First-principles data

Q: What does r²SCAN give for a monoclinic Sc5Se2(010) slab (C2/c, #15)?
A: The work function φ is 3.44 eV.

Q: What does r2SCAN, against HSE06's band edges give for interstitial Na in LuTa3O9 (P21/m)?
A: The donor transition level below the conduction band minimum is 0.19 eV and the trap depth of the deepest defect level, relative to the nearest band edge is 0.19 eV.

Task: estimate the r2SCAN+U result for triclinic CoMgO8P2Sr (P-1, #2).
Answer: calculated bandgap energy 3.67 eV

Task: estimate the r2SCANh result for monoclinic Cd15Hg16O32Sr (C2/m, #12).
Answer: magnetization M 0.00 μB per atom

Task: estimate the r2SCAN+U result for orthorhombic MgFe2O4 (magnesium ferrite) (Imma, #74).
Answer: K0 184 GPa
Measurements on MgFe2O4 (spinel, Fd-3m) find a bulk modulus of 170.5 GPa (300 K, powder XRD equation of state).

Task: estimate the HSE result for monoclinic FNbO4Zr (Cc, #9).
Answer: calculated bandgap energy 4.60 eV

Q: What does HSE give for monoclinic Sn2P2Se6 (tin selenohypodiphosphate) (P2_1/c, #14)?
A: The calculated bandgap energy is 1.71 eV.
In experiments on it, the band gap is 1.73 eV (single crystal).

Q: What does r²SCAN give for a cubic AlCu2Sc(221) slab (Fm-3m, #225)?
A: The work function φ is 3.53 eV.

Q: What does r²SCAN give for monoclinic Al2SeTe2 (Cc, #9)?
A: The magnetization M is 0.00 μB per atom.

Q: What does r²SCAN give for an orthorhombic calcium stannate(121) slab?
A: The surface formation energy is 1.45 J m-2.

Task: estimate the r2SCAN+U result for orthorhombic NiO6Si2Zn (Pbca, #61).
Answer: crystallographic density Dx 4.29 g/cm^3 and ΔE vs. competing phases 11 meV per atom

Task: estimate the r2SCANh result for orthorhombic Ga15Mo8O48Sb (Fmm2, #42).
Answer: cell volume per atom 10.3 Å³ per atom

Q: What does r2SCAN, against HSE06's band edges give for a vanadium-on-zinc substitution in cubic BeSe4Zn3 (P-43m, #215)?
A: The donor transition level below the conduction band minimum is 1.56 eV and the depth of the deepest V level is 1.42 eV.

Task: estimate the r²SCAN result for triclinic Br2CuSe6 (P-1, #2).
Answer: shear modulus 9 GPa and Young's modulus E 21 GPa

Task: estimate the r²SCAN result for a neutral selenium vacancy defect in monoclinic Ag2K2Se4Sn (P2/c, #13).
Answer: change in net magnetic moment per vacancy 0.00 Bohr magnetons

Task: estimate the r²SCAN result for a neutral Zn vacancy in Zn3BeS4 (R3m) (Zn-rich).
Answer: defect formation enthalpy ΔHf 4.40 eV